1. NiRhP (P4/nmm): r2SCAN+rVV10 crystal density 9.07 g/cc, energy above the convex hull of competing phases -50 meV per atom, crystal binding energy relative to isolated atoms 5.48 eV per atom, N(EF) 0.11 per eV per atom
2. trigonal lanthanum(III) fluoride (P-3c1): r2SCAN average volume per atom 13.8 Å³ per atom; vs lab value: volume = 13.69 Å³/atom (diffraction)
3. ThCr2Si2-type BaRu2As2 (I4/mmm): PBE average volume per atom 21.7 Å³ per atom
4. orthorhombic TlZnCl3 (Pnma): HSE06 calculated direct gap Eg^dir 4.47 eV
5. PbTi2O6 (P42/mnm): HSE06+D3 calculated band gap 2.55 eV
6. tetragonal LaZrSb (P4/nmm): PBE crystal density 6.88 g/cc, energy above the convex hull of competing phases 25 meV per atom, crystal binding energy relative to isolated atoms 5.20 eV per atom, N(EF) 0.89 per eV per atom
7. orthorhombic lutetium orthoniobate (Cmm2): r2SCAN+rVV10 total magnetic moment per atom 0.00 μB/atom
8. (10-14)-oriented rhombohedral ThZrN2 surface (R-3m): PET-MAD energy of the CH4 dissociation transition state, optimised and evaluated with a machine-learned interatomic potential 0.59 eV, E_ads(CH4, molecular) (MLIP energies and geometries) -0.35 eV, dissociative adsorption energy of CH4 with fragments on neighboring sites, relaxed and evaluated with a machine-learned potential 0.02 eV